A 2D form of SnBiSbTe₄ (space group R3̄m) (2-layer slab) was studied in LAK, where its ionization potential (IP) equals 4.69 eV.

a GeSiO₄(001) slab (space group P2₁) (14.3 Å thick layer) was studied in PBE, where its ionization potential (IP) equals 8.07 eV.

Within LDA, an In₂SbAs(010) slab (space group Cm) (6.7 Å thick layer) is found to have an ionization potential (IP) of 4.83 eV.

a zinc-blende gallium bismuthide(110) slab (9.0 Å thick layer) was studied in RPBE, where its ionization potential (IP) equals 3.89 eV.

Within optB88-vdW, a 2D form of Bi₂Sb₂S₃Te₃ (remark: doubtful) is found to have an ionization potential (IP) of 6.27 eV.

A 2D form of Ge₂PBr (space group Pmn2₁) (1 ML) was studied in LDA, where its ionization potential (IP) equals 5.50 eV.

Measurements on TlI (Cmcm) find an ionisation energy of 5.6 eV (photoelectric emission). Within HSE06@PBE, a sheet of TlI (space group Cmcm) (2 layers) is found to have an ionization potential (IP) of 5.51 eV.

Within PBE, a 2D form of tungsten sulfoselenide (space group C2/m) (2-layer slab) is found to have an ionization potential (IP) of 5.07 eV.

a MgZn₄SSe₄(112̄0) slab (space group R3m) (4.0 Å thick layer) was studied in vdW-DF-C09, where its ionization potential (IP) equals 6.05 eV.

a GeSiN₂O(010) slab (space group Cm) (9.0 Å thick layer) was studied in HSE03, where its ionization potential (IP) equals 7.29 eV.

Within HSE06, a wurtzite lithium chloride(101̄0) slab (10.2 Å thick layer) is found to have an ionization potential (IP) of 8.50 eV.

As measured, AlN (P63mc) has an ionisation energy of 9.5 eV (air-exposed epitaxial film, unchanged after sputter and anneal, synchrotron ARUPS). an aluminum nitride(101̄0) slab (16.2 Å thick layer) was studied in HSE06@PBE, where its ionization potential (IP) equals 6.58 eV.

Within LDA, a calcium molybdate(001) slab (space group I4₁/a) (8.3 Å thick layer) is found to have an ionization potential (IP) of 7.67 eV.

a CdHgSTe(112̄0) slab (space group P3m1) (4.4 Å thick layer) was studied in PBEsol, where its ionization potential (IP) equals 5.55 eV.

A 2D form of Hf₂Pt₂Se₃S₅ was studied in r2SCAN+rVV10, where its ionization potential (IP) equals 5.98 eV.

When MoTe2 (P63/mmc) is measured, the ionisation energy is 4.9 eV ((0001) face, photoemission). Within LDA, a 2D form of alpha-molybdenum ditelluride (2-layer slab) is found to have an ionization potential (IP) of 5.00 eV.

Experimentally, ZrS2 (P-3m1) has an ionisation energy of 6.9 eV (single crystal, (001) face, photoemission threshold). Within HSE06@PBE, a 2D form of zirconium disulfide (space group P6₃mc) (2-layer slab) is found to have an ionization potential (IP) of 6.90 eV.

Within LDA, a (001)-oriented film of lead sulfide (ca. 15 Å thick) is found to have an ionization potential (IP) of 4.43 eV.

A 2D form of silver tetrachloroaluminate (space group C2/m) (2-layer slab) was studied in PBE+D3(BJ), where its ionization potential (IP) equals 6.44 eV.

a SnGeO₄(110) slab (space group I4₁md) (9.2 Å thick layer) was studied in HSE06@PBE, where its ionization potential (IP) equals 9.44 eV.

Within r2SCAN, the (001) surface of Mg2ZnO3 (space group I4/mmm) (12.7 Å film) is found to have an ionization potential (IP) of 4.70 eV.

In experiments on SiO2 (amorphous), the ionisation energy is 9.4 eV. Within PBEsol+D3(BJ), the (110) surface plane of orthorhombic tridymite (silica) (space group C222₁) (4.4 Å thick layer) is found to have an ionization potential (IP) of 8.41 eV.

Within PBE, a CuBiTeSe(010) slab (space group Pmc2₁) (4.4 Å thick layer) is found to have an ionization potential (IP) of 4.58 eV.

Within LDA, an In₄AlP₃As₂(010) slab (space group Cm) (4.2 Å thick layer) is found to have an ionization potential (IP) of 5.48 eV.

A 2D form of ScSbSe₂Te (space group R3m) (1 ML) was studied in PBE+D3(BJ) (remark: doubtful), where its ionization potential (IP) equals 5.98 eV.

A 2D form of manganese disulfide (space group P1̄) (2-layer slab) was studied in LDA, where its ionization potential (IP) equals 5.68 eV.

Within PBE, the (110) surface of K4PtNiH4 (space group P4/mmm) (8.5 Å film) is found to have an ionization potential (IP) of 2.31 eV.

an In₂GaSbAs₂(112̄0) slab (space group P3m1) (4.4 Å thick layer) was studied in revPBE+D3(BJ), where its ionization potential (IP) equals 4.93 eV.

a β-gallium oxide(100) slab (space group C2/m) (17.9 Å thick layer) was studied in PBE, where its ionization potential (IP) equals 7.02 eV.

Within HSE06@PBE, a sheet of SnBeS2 (space group Cm) (4 layers) (remark: doubtful) is found to have an ionization potential (IP) of 6.44 eV.

The (100) surface of RbGaF4 (space group I-4m2) (7.4 Å film) was studied in PBE, where its ionization potential (IP) equals 8.64 eV.

Within PBE+D4, a (100)-oriented film of potassium tetrafluoroaluminate (thickness: approx. 7 Å, indexing: ordered cell, substitution: H for outermost F) is found to have an ionization potential (IP) of 7.20 eV.